DFT results

D019 Ti$_3$Sn
functional: SevenNet-l3i5 (machine-learned potential)
volume: 18.0 Å³/atom

MnCo$_2$In$_3$ in #123
functional: SevenNet-0 (machine-learned potential)
volume: 16.4 Å³/atom

Mg$_2$ScPd$_3$ in #123
functional: LDA (VWN)
density of states within about 0.2 eV of the Fermi level: 0.464 states/eV per atom

ordered PtPdGe$_{0.5}$Si$_{1.5}$ in #6
functional: MACE-MPA-0 (machine-learned potential)
remark: without LO-TO splitting
highest zone-center phonon frequency: 342 cm-1

NaCrSe$_2$ in #164, pressure: 4.5 GPa
functional: DSH
net magnetic moment: 0.75 μB/atom
expt.: NaCrSe2 (R-3m) at ambient pressure: saturation moment per atom = 0.75 μB (single crystal, in a saturating field, 2 K, SQUID magnetometry)

IrSn$_2$ in #225
functional: HSEsol
density of states within about 0.2 eV of the Fermi level: 0.356 states/eV per atom
mean Fermi velocity: 8.863 10⁵ m/s

Ta$_3$Ni$_4$ in #139
functional: DFT-r2SCAN
density of states within about 0.2 eV of the Fermi level: 0.455 states/eV per atom

B$_7$P$_4$Sb$_3$ in #160
functional: rSCAN
remark: doubtful: the gap is so narrow that the bands may be inverted
mean electron effective mass: 0.36 m_e

Ca5S4Se in C2/m, +2.25% shear strain between [001] and [010]
functional: DFT-HSE06
calculated band gap: 3.24 eV

ordered Ga$_{1.75}$Al$_{0.25}$PBi in #160
functional: DFT-r2SCAN
density: 5.935 g/cm³
mean distance to the nearest neighbour: 2.475 Å
lattice constant a: 4.167 Å
lattice constant c: 82.34 Å
mean distance from the Bi site to its 4 nearest neighbours: 2.666 Å

TiSiC$_2$ in #186
functional: DFT (LDA)
volume: 11.3 Å³/atom

MnCrB$_8$ in #10
functional: DFT-r2SCAN
density: 4.430 g/cm³
mean distance to the nearest neighbour: 1.777 Å
lattice constant a: 4.650 Å
lattice constant b: 2.893 Å
lattice constant c: 5.389 Å
β of the conventional cell: 90.09 °

HfZrTi2C2N2 in C2/m
functional: DFT-HSE06
volume: 11.0 Å³/atom

TlHBr$_2$ in #140
functional: HSEsol
mean electron effective mass: 0.31 m_e

V$_3$Mo$_4$ in #139
functional: DFT-r2SCAN
lattice constant a: 3.077 Å
lattice constant c: 21.51 Å
density: 8.751 g/cm³
mean distance to the nearest neighbour: 2.658 Å

Rb$_2$NaSbO$_4$ in #82
functional: DFT-r2SCAN
remark: doubtful
hole mass (harmonic mean over directions): 7.727 m_e